{"formula": "Zr6CN5", "sg": "Cmmm", "case": "(010) surface, 20.6 Å film", "xc": "PBEsol", "work function [eV]": 2.38}
{"formula": "2H-AlN", "case": "(10-10) slab, 5.4-Å-thick slab", "xc": "PBE", "ionization potential [eV]": 5.67, "experiment": "AlN (P63mc): ionisation energy = 9.5 eV (air-exposed epitaxial film, unchanged after sputter and anneal, synchrotron ARUPS)"}
{"formula": "GeTe", "case": "(10-10) surface slab, t ≈ 7 Å, outermost Te atoms replaced with S", "xc": "HSEsol", "remark": "doubtful: the step to a band edge, which was taken from another method's bands, may not hold here", "work function [eV]": 4.98}
{"formula": "monoclinic HfTiS2Se2", "sg": "P2/m", "case": "two-dimensional (2D) nanosheet, N = 2 layers", "xc": "PBE", "remark": "doubtful", "density of states within about 0.2 eV of the Fermi level [states/eV per atom]": 0.109}
{"formula": "orthorhombic Sn3Si3Ge10", "sg": "Imm2", "xc": "PBE", "calculated gap between filled and empty levels [eV]": 0.000}
{"formula": "CoNiSi4", "sg": "P4/mmm", "case": "(101) surface, 12.3 Å film", "xc": "PBEsol", "mean distance to the nearest neighbour [Å]": 2.285, "distance between the film's outermost nuclei [Å]": 10.65, "shortest distance between two atoms [Å]": 2.252}
{"formula": "orthorhombic Ni3Fe", "sg": "Cmmm", "xc": "PBEsol", "lattice constant a [Å]": 4.914, "lattice constant b [Å]": 7.010, "lattice constant c [Å]": 2.461}
{"formula": "TaNbAl6", "sg": "P4/mmm", "case": "neutral Nb-on-Ta antisite, 32-atom cell", "xc": "optB88-vdW", "density of states within about 0.4 eV of the Fermi level [states/eV per atom]": 0.155}
{"formula": "tetragonal LaCo2C2", "sg": "I4/mmm", "case": "neutral missing lanthanum atom (v(La)), 25-atom cell, chemical potentials of the pure elements", "xc": "SevenNet-l3i5 (machine-learned potential)", "defect formation energy [eV]": 1.23}
{"formula": "Ni2AuSn", "sg": "Cmcm", "case": "(001) surface, 6.5 Å film", "xc": "PBE", "work function [eV]": 4.74}
{"formula": "hexagonal LaRhSn", "sg": "P-62m", "xc": "MACE-MPA-0 (machine-learned potential)", "volume [Å³ per atom]": 23.3}
{"formula": "cubic Zr3TiCo4Sb4", "sg": "P-43m", "xc": "PET-OMat-S (machine-learned potential)", "energy of formation [eV per atom]": -0.72}
{"formula": "monoclinic CSi3", "sg": "C2/m", "xc": "PBE", "density of states within about 0.4 eV of the Fermi level [states/eV per atom]": 0.144}
{"formula": "orthorhombic Ga2AlAs3", "sg": "Imm2", "case": "neutral aluminum-on-gallium antisite defect (Al(Ga)), 30-atom cell, chemical potentials of the pure elements", "xc": "LDA", "remark": "doubtful: it includes the strain energy of another functional's geometry", "defect formation energy [eV]": -0.30}
{"formula": "tetragonal SiS2", "sg": "P42/nmc", "case": "two-dimensional (2D) nanosheet, N = 4 layers", "xc": "PBE+D3(BJ)", "remark": "doubtful", "hole mass (harmonic mean over directions) [m_e]": 0.620}
{"formula": "tetragonal Cd4S2TeSe", "sg": "I-42m", "xc": "PET-OMat-S+D3(BJ) (machine-learned potential)", "bulk modulus [GPa]": 51}
{"formula": "monoclinic GeSi11", "sg": "Cm", "case": "neutral missing silicon atom (v(Si)) (site 9 of 11), Si-rich environment, 36 atoms per supercell", "xc": "PBEsol", "remark": "doubtful", "defect formation energy [eV]": 3.18}
{"formula": "trigonal HfSbCl", "sg": "P3m1", "xc": "LDA", "density of states within about 0.2 eV of the Fermi level [states/eV per atom]": 0.551}
{"formula": "orthorhombic W2S3Se", "sg": "Pmn21", "case": "two-dimensional (2D) nanosheet, 1 monolayer", "xc": "PBE+D3(BJ)", "remark": "doubtful", "mean electron mass [electron masses]": 0.42}
{"formula": "L12 Pt3Pb", "case": "neutral oxygen interstitial (O(i)), Pb-rich environment, 32 atoms per supercell", "xc": "PBEsol", "defect formation energy [eV]": 1.34}
{"formula": "Ag2InSn", "sg": "P4/mmm", "case": "neutral Sn vacancy, 32-atom cell, from the pure elements", "xc": "LDA", "remark": "doubtful: it includes the strain energy of another functional's geometry", "defect formation energy [eV]": 0.46}
{"formula": "La2Sb", "sg": "I4/mmm", "xc": "PET-OMat-S (machine-learned potential)", "energy of formation [eV per atom]": -0.90, "experiment": "formation enthalpy = -293.8 kJ/mol (300 K, direct-reaction isoperibol calorimetry)"}
{"formula": "TaNbW2S8", "case": "two-dimensional (2D) nanosheet", "xc": "r2SCAN", "energy of formation [eV per atom]": -1.05}
{"formula": "YTiAl2O6", "sg": "R3", "case": "Pb substituting for Al (site 1 of 2), 25% Pb", "xc": "r2SCAN", "remark": "doubtful: the cells may differ in a second way, such as a distortion that only some of them made, so their differences needn't come from the stated change", "mean distance from the doped site to its 6 nearest neighbours [Å]": 2.611}